FeMgSe (#164)
functional: SOGGA
remark: doubtful: it includes the strain energy of another functional's geometry
enthalpy of formation: -0.16 eV/atom

LaSeBr (#62)
functional: HSE06 hybrid DFT
enthalpy of formation: -2.22 eV/atom

ordered Sn$_{0.5}$Si$_{0.5}$O$_{2}$ (#65)
functional: r2SCAN meta-GGA
enthalpy of formation: -2.23 eV/atom

TaMo6 (I4/mmm)
functional: mBEEF
remark: doubtful: it includes the strain energy of another functional's geometry
enthalpy of formation: -0.07 eV/atom

TaPd$_{9}$Ga$_{2}$ (#139), I4/mmm order with 56% unlike pairs
functional: DFT (PBEsol)
enthalpy of formation: -0.54 eV/atom

Li$_{5}$PS (#123)
functional: DFT-LDA
enthalpy of formation: -1.01 eV/atom

Pt$_{3}$Mg (#139)
functional: r2SCAN meta-GGA
enthalpy of formation: -0.52 eV/atom
measured: Pt3Mg (Pm-3m): formation enthalpy = -178 kJ/mol (powder, 298 K, solution calorimetry in tin)

Co$_{2}$Al (#194)
functional: DFT (PBEsol)
enthalpy of formation: -0.16 eV/atom

BaAg$_{2}$ (#191)
functional: r2SCAN meta-GGA
enthalpy of formation: -0.30 eV/atom

CsNaTeSe (#156)
functional: PET-OMat-S (machine-learned potential)
enthalpy of formation: -0.81 eV/atom

In$_{2}$B$_{2}$N$_{3}$As (#44)
functional: PET-OMat-S (machine-learned potential)
enthalpy of formation: 0.15 eV/atom

FeGa (#221)
functional: PET-OMat-S (machine-learned potential)
enthalpy of formation: -0.04 eV/atom

HfMnRhGe (#216)
functional: BEEF-vdW
enthalpy of formation: -0.48 eV/atom

Tl2GeClBr3 (Immm)
functional: r2SCAN meta-GGA
enthalpy of formation: -0.94 eV/atom

LiTiRhPb (F-43m)
functional: rVV10
enthalpy of formation: -0.34 eV/atom

RuPd$_{4}$PtSi$_{3}$ (#38)
functional: HSE06 hybrid DFT
enthalpy of formation: -0.77 eV/atom